At the GW (G0W0@r²SCAN) level, orthorhombic GeS (Pnma, no. 62) (start: r²SCAN) shows a theoretical band gap of 1.7 eV. In experiments on it, the band gap is 1.8 eV (300 K). At the DD-r²SCANH with spin-orbit coupling level, Li2Ba4Cd3P6 (Cmcm, no. 63) shows a theoretical band gap of 1.2 eV. At the r²SCANh level, MgHg2Cd2Te5 (I-4m2, no. 119) shows a theoretical band gap of 1.1 eV. At the rev-vdW-DF2 level, Zr8Mo15TeO64 (Cm) shows a theoretical band gap of 2.7 eV. According to DFT-HSE06, RbZn2(BO3)Cl2 (R32, no. 155) has a theoretical band gap of 5.5 eV. In experiments on it, the optical gap is 6.26 eV (UV absorption). According to DFT-HSE06, Hf(CN2)2 (Pbcn, no. 60) has a theoretical band gap of 4.1 eV. At the r²SCAN+rVV10 level, MgRhSn4 (I4/mcm, no. 140) shows a theoretical band gap of 0.0 eV. According to an optimally tuned hybrid with spin-orbit coupling, MgTe (F-43m, no. 216) has a theoretical band gap of 3.9 eV. Experiment gives it a band gap of 3.6 eV. At the DFT-HSE06 level, Cd2TeSe (R3m, no. 160) shows a theoretical band gap of 1.1 eV. At the DFT-r2SCAN level, Ag3PS4 (Pmn21, no. 31) shows a theoretical band gap of 1.5 eV. Experiment gives it a band gap of 2.43 eV (powder, diffuse reflectance). At the DD-RSH-CAM with spin-orbit coupling level, Ca2Sb2S5 (P21/c, no. 14) shows a theoretical band gap of 2.3 eV. According to DFT-r2SCAN, RbBi4Cu3W8O32 (P-1, no. 2) has a theoretical band gap of 1.2 eV.